crystal & symmetry & system & functional & average volume per atom [Å³/atom] & observed \\
\hline
rhombohedral ordered Cd$_{0.25}$Zn$_{0.75}$Se$_{0.75}$Te$_{0.25}$ & R3m & - & PET-OMat-S (machine-learned potential) & 26.6 & - \\
rhombohedral ZnHfAs$_{2}$ & R-3m & - & BEEF-vdW & 20.4 & - \\
trigonal HfZr$_{2}$S$_{2}$Se$_{4}$ & P3m1 & - & MACE-MPA-0+D3(BJ) (machine-learned potential) & 23.5 & - \\
rhombohedral Pb$_{3}$MgSnS$_{5}$ & R3m & - & GGA-PBEsol & 23.7 & - \\
tetragonal ordered Sc$_{0.2}$Al$_{0.8}$N & I4/m & - & HSE & 8.9 & - \\
orthorhombic ordered ZnSe$_{0.2}$Te$_{0.8}$ & Imm2 & - & Stillinger-Weber (force field) & 27.2 & - \\
tetragonal Sr$_{4}$IrAu & P4/mmm & - & GGA-PBEsol & 32.7 & - \\
trigonal PdNi$_{2}$InSb & P3m1 & - & HISS & 16.1 & - \\
LiLa2C3O9F & P-6m2 & - & LDA & 11.2 & - \\
trigonal SnPtS$_{2}$Se$_{2}$ & P-3m1 & - & HSE06+D3(BJ) & 20.9 & - \\
ZnPbSn2P3Sb & P1 & -1% biaxial strain in the (100) plane & GAM & 29.0 & - \\
tetragonal ZnAl$_{2}$Se$_{4}$ (zinc aluminum selenide) & P-42m & - & LDA & 22.7 & ZnAl2Se4 (I-4): volume = 23.58 Å³/atom (diffraction) \\
Mg3ZnO4 & P-6m2 & - & BEEF-vdW & 11.6 & - \\
GaBP2 & R3m & - & GGA-PBEsol & 15.6 & - \\
BaTeWO6 & P3 & - & MS0 & 16.6 & - \\
tetragonal CdSnGe$_{2}$As$_{4}$ & I-4 & - & HSE & 26.9 & - \\